Simulation summary

Compound & Symmetry & System & Functional & Remark & Result & expt. \\
\hline
KSrSb & P6_3/mmc & - & HSE06 & - & volume 35 Å³/atom & - \\
BaSrZrTaO6 & P4/nmm & - & HSE06 & doubtful: it includes the strain energy of another functional's geometry & relative energy vs. F-43m ordering -3.796 meV atom⁻¹ & - \\
TaCo & Pm-3m & (001) plane strained biaxially by -1% & PBEsol+DMFT & not the ground state & largest lasting magnetic moment of any d shell in the paramagnetic regime 0.680 μ_B; largest instantaneous d-electron local moment 1.546 μ_B; QP mass enhancement 1.890 & - \\
ZnHg3Se2Te2 & Cmm2 & - & PET-MAD-S 1.6+D3(BJ) (machine-learned potential) & - & min. optical phonon freq. at Γ (imag. as negative) 16.47 cm⁻¹ & - \\
Tl2NaSmCl6 & Fm-3m & - & SCAN+rVV10 & - & theoretical band-gap energy 0.0 eV & - \\
In5As2Sb3 & R3m & on the lattice of Ga5As2Sb3 & r2SCAN & - & average nearest-neighbor distance 2.549 Å; mean distance d_avg of the 4 nearest atoms from the In site 2.583 Å & - \\
MnPd4Au & P-1 & - & HSE03 & - & density of electronic states g(E) within roughly 0.4 eV on either side of the Fermi level 0.490 states/eV per atom; highest spin magnetic moment among all atomic sites 4.453 μ_B & - \\
TaNbAs2 & P3m1 & - & r2SCAN & - & mass density 9.414 g cm⁻³; average nearest-neighbor distance 2.603 Å; lattice parameter a 3.061 Å; c-axis lattice parameter 18.42 Å; mean distance d_avg of the 4 nearest atoms from the As site 2.654 Å & - \\
CdScPdNi & F-43m & - & PBEsol & - & theoretical band-gap energy 0.0 eV & - \\
InAlSb2 & P6_3mc & - & TPSS & - & density of electronic states g(E) within roughly 0.2 eV on either side of the Fermi level 0.326 states/eV per atom & - \\
Ni3Se2 & Cmcm & - & PBEsol & - & volume 13 Å³/atom & Ni3Se2 (R32): volume = 15.21 Å³/atom (diffraction) \\
Ti6CrAl5 & P2/m & - & MACE-MPA-0 (machine-learned potential) & - & bulk modulus 126 GPa & - \\
NiAgRu6 & P2/m & - & MACE-MPA-0 (machine-learned potential) & - & modulus of rigidity (Hill average) 128.8 GPa; VRH-averaged elastic modulus E 327.7 GPa; ν_VRH 0.272; polycrystalline longitudinal elastic wave velocity vl 6.001 km s⁻¹; isotropic aggregate VS 3.357 km s⁻¹; ΘD (elastic) 461.1 K & - \\
PdPt6 & R-3m & - & MS-PBEl & - & density of electronic states g(E) within roughly 0.2 eV on either side of the Fermi level 0.900 states/eV per atom & - \\
Mn3Pb3Se5Te & P3m1 & - & HSE06 & doubtful: it includes the strain energy of another functional's geometry & E_f -0.7 eV/atom & - \\
TeS3O8 & C2 & - & SCAN+rVV10 & - & theoretical minimum direct band gap 2.619 eV & - \\
SrGe2P2 & R-3m & uniaxially strained by -0.75% along [0001] & LDA & - & density of electronic states g(E) within roughly 0.2 eV on either side of the Fermi level 0.067 states/eV per atom & - \\
Nb2MoSe2Te4 & P3m1 & - & LDA & - & density of electronic states g(E) within roughly 0.2 eV on either side of the Fermi level 0.806 states/eV per atom & - \\
Zr2N2BrI & Pmm2 & - & B1WC & - & theoretical minimum direct band gap 2.374 eV & - \\
Ti4Ru3Cu & C2/m & - & r2SCAN & - & volume 14 Å³/atom & - \\
Zr5Ge & P-62m & - & r2SCAN & - & volume 22 Å³/atom & - \\
ZrRuCoAl & F-43m & - & r2SCAN & - & volume 15 Å³/atom & - \\
In2Al2Ga2Te5Se & Cm & uniaxially strained by +4.5% along [010] & HSE06+D3 & - & theoretical minimum direct band gap 1.328 eV; energy difference ΔE with respect to the unstrained lattice 10.74 meV atom⁻¹; axial stress under uniaxial loading (tensile positive) 2.394 GPa & - \\
WMo2S2Se2Te2 & P3m1 & - & r2SCAN+rVV10 & - & volume 22 Å³/atom & - \\